Sc2VN3 in No. 164
functional: PBE
formation energy: -1.6 eV/atom

ZrSiO4 in No. 26
functional: PBE
density: 2.884 g/cm³
mean distance to the nearest neighbour: 1.759 Å
lattice constant a: 5.990 Å
lattice constant b: 8.289 Å
lattice constant c: 4.251 Å
mean distance from Zr to its 4 nearest neighbours: 2.037 Å
measured: ZrSiO4 (zircon (high), I41/amd): density = 4.68 g/cm³

SiGe in No. 15
functional: PBE
remark: doubtful: it includes the strain energy of another functional's geometry
formation energy: 0.0 eV/atom

BAlSb2 in R3m
functional: r2SCAN
remark: doubtful
density of states within about 0.2 eV of the Fermi level: 0.018 states/eV per atom

ScBiSb2Te6, ultrathin sheet
functional: PBEsol
remark: doubtful
electron affinity: 4.5 eV

B20 MnSi, (001) face, film thickness 6.8 Å
functional: PBEsol
net magnetic moment: 0.9 μB/atom

Ta2WMo3 in No. 38
functional: PET-MAD-S 1.6 (machine-learned potential)
shear modulus (Hill average): 85.82 GPa
Young's modulus (Hill average): 223.1 GPa
Poisson's ratio (Hill average): 0.300
longitudinal speed of sound in a polycrystal: 4.623 km/s
transverse speed of sound in a polycrystal: 2.473 km/s
elastic Debye temperature: 323.4 K

Cs2SiCl3F3 in Fmm2
functional: AM05
mean electron effective mass: 0.58 m_e

Al6N5P in P3m1, neutral Li interstitial, 36-atom cell, from the pure elements
functional: r2SCAN+rVV10
remark: doubtful: it includes the strain energy of another functional's geometry
formation energy: 1.6 eV

KBe2BO3F2 in No. 155
functional: r2SCAN
lattice constant a: 4.425 Å
lattice constant c: 18.54 Å
measured: a = 4.429 Å (R32 layered structure, 300 K, synchrotron powder XRD)

Ga5AlN6 in No. 157, (10-10) face, film thickness 9.6 Å
functional: PBE
calculated band gap: 1.9 eV

Si3CGe2 in No. 156, substitutional P on the C site (P_C), 1 in every 4, with +2.25% equibiaxial strain parallel to (0001) in the ordered crystal's frame
functional: PW91
remark: doubtful: it includes the strain energy of another functional's geometry
substitution energy: -2.4 eV

Ga2NAs in No. 160
functional: PBEsol
density of states within about 0.2 eV of the Fermi level: 0.199 states/eV per atom

TaNbP2 in No. 8, neutral P vacancy defect (Vac_P) (site 6 of 6), 36-site supercell, all Δμ = 0 relative to the elemental phases
functional: MACE-MPA-0 (machine-learned potential)
formation energy: 3.4 eV

theta-Al2Cu in No. 140, (101) face, film thickness 5.7 Å
functional: EAM (force field)
surface energy: 1.2 J/m2

sapphire (Al2O3), substitutional F on the O site (F_O), 1 of 24 replaced
functional: PBE
remark: doubtful: it includes the strain energy of another functional's geometry
substitution energy: 3.7 eV

Mg4SnSi3N8 in No. 5, substitutional Ge on the Si site (Ge_Si) (site 2 of 2), 1 of 6 replaced
functional: SCAN
calculated widest gap near the Fermi level: 3.099 eV
calculated gap between filled and empty levels: 3.099 eV

Fe4CoNi2 in No. 166
functional: PET-OMat-S (machine-learned potential)
remark: without LO-TO splitting
highest zone-center phonon frequency: 261 cm-1

layered hexagonal AlN in No. 194, (10-10) face, film thickness 14.3 Å
functional: HSE06@PBE
ionization energy: 5.4 eV
measured: AlN (P63mc): ionisation energy = 9.5 eV (air-exposed epitaxial film, unchanged after sputter and anneal, synchrotron ARUPS)

CoNiSi4 in No. 123, (101) face, film thickness 6.2 Å
functional: PBEsol
work function: 5.0 eV

In4TeSeS2 in No. 6, ultrathin sheet, 1L
functional: rev-vdW-DF2
remark: doubtful
ionization energy: 6.0 eV

Mo2Se3Te in P3m1, Sb substituting for Se (site 2 of 3), under -1.5% of biaxial strain in the (0001) plane, 1 in 27
functional: LDA
remark: doubtful: it includes the strain energy of another functional's geometry
substitution energy: 1.8 eV

In3GaP4 in No. 38, substitutional Cd on the In site (Cd_In) (site 2 of 2), 1 of 12 replaced
functional: PBEsol
lattice constant a: 4.055 Å
lattice constant b: 8.165 Å
lattice constant c: 11.57 Å
mean distance from the doped site to its 4 nearest neighbours: 2.500 Å
change in volume per atom: -0.296 %

InC in P63/mmc, (0001) surface, 12.5 Å film
functional: PBEsol
surface energy: 0.5 J/m2